| Formula | Symmetry | Case | Method | Remark | Result | lab value |
|---|---|---|---|---|---|---|
| SnSbTe3 | P2_1/m, #11 | - | DFT (LDA) | - | calculated band gap 0.00 eV | - |
| Sc2NiAl8 | P4/mmm | - | vdW-DF3-opt1 | - | electronic density of states near the Fermi level (within about 0.4 eV) 0.327 states/eV per atom | - |
| PtPd5 | C2/m, #12 | - | DFT-r2SCAN | - | separation of the closest pair of atoms 2.746 angstrom | - |
| NbVW | Imma, #74 | neutral W vacancy defect, calculated in a cell of 36 atoms | r2SCAN+SOC | - | electronic density of states near the Fermi level (within about 0.4 eV) 0.700 states/eV per atom | - |
| MnSe | P63mc | (10-10) surface, 10.8 Å film | SCAN+rVV10 | not the ground state; doubtful: it includes the strain energy of another functional's geometry | surface energy γ 0.52 J m⁻² | - |
| Hf2Ta2CN3 | P-3m1 | V substituting for Ta, 1 in 8 | optPBE-vdW | - | substitution energy E_sub 0.57 eV | - |
| KCuS | Pnma, #62 | - | DFT-PBEsol | - | calculated band gap 1.70 eV | - |
| IrAlF6 (10-10) surface | R-3, #148 | slab thickness = 4.3 Å | HISS | - | calculated minimum direct band gap 4.127 eV | - |
| ordered LaAs0.5Sb0.5 (11-20) surface | P6_3/mmc, #194 | slab thickness = 11.0 Å | r2SCAN+rVV10 | - | WF 3.51 eV | - |
| α-copper gallium oxide | - | Mo substitutional on Ga, 25% Mo-doped | GW (G0W0 from r2SCAN) | - | calculated largest spacing between adjacent energy levels near the Fermi level 1.858 eV; calculated gap between the highest occupied and lowest unoccupied levels 1.858 eV | undoped CuGaO2 (R-3m): band gap 2.55 eV (powder, optical absorption) |
| WMoGeSi3 (010) surface | Cmcm, #63 | slab thickness = 4.0 Å | DFT-PBEsol | - | electronic density of states near the Fermi level (within about 0.2 eV) 1.087 states/eV per atom | - |
| BaSrSnTe3 | C2 | - | SOGGA | - | directionally averaged hole effective mass (harmonic mean) 0.639 mₑ | - |